Task: estimate the r2SCAN+rVV10 result for hexagonal AlBN2 (space group P-6m2) (constrained to the FeBN2 lattice).
Answer: computed band gap 2.59 eV

Task: estimate the r2SCAN result for trigonal Zn3SeTe2 (space group P3m1) (-2% isotropic strain within the (0001) plane).
Answer: computed band gap 1.12 eV

Task: estimate the PBE+D3 result for hexagonal CsMgBr3 (caesium magnesium bromide) (space group P6_3/mmc).
Answer: computed band gap 4.12 eV

Task: estimate the HSE06@PBE result for trigonal W2SSeTe2 (space group P3m1).
Answer: computed band gap 1.08 eV

Q: What does PBEsol+D3 give for orthorhombic Na2SiO3 (disodium metasilicate) (space group Cmc2_1) ((010) plane strained biaxially by +2.4%, remaining dimensions unchanged)?
A: The computed band gap is 3.81 eV.

Q: What does PBE0@PBE give for cubic ZnO (zinc monoxide) (space group F-43m)?
A: The computed band gap is 3.16 eV.
Measurements on it find a band gap of 3.27 eV (zinc blende).

Task: estimate the HSE06 result for KTaO3 (space group Pm-3m).
Answer: computed band gap 3.09 eV
When KTaO3 (Pm-3m) is measured, the band gap is 3.5 eV (perovskite).

Task: estimate the PBE0@PBE result for monoclinic Sn2PbSeTe2 (space group P2_1/m).
Answer: computed band gap 0.92 eV

Task: estimate the PBE0@PBE result for InGaAlP3 (space group Imm2) (+3% biaxial strain in the (001) plane, other dimensions held).
Answer: computed band gap 2.37 eV

Q: What does PBE give for rhombohedral SrBiFeMnO6 (space group R3) (-4.5% [0001] uniaxial strain, lateral dimensions fixed) (remark: doubtful: the gap is so narrow that the bands may be crossed or inverted)?
A: The computed band gap is 0.09 eV.

Task: estimate the PBE result for CeO2 (space group I41/amd).
Answer: computed band gap 1.81 eV
Experimentally, CeO2 (fluorite, Fm-3m) has a band gap of 3.23 eV (diffuse reflectance).

Q: What does r2SCAN0 give for ScGe2SbTe5 (space group P3m1) (+1% uniaxial strain along [1-100])?
A: The computed band gap is 1.19 eV.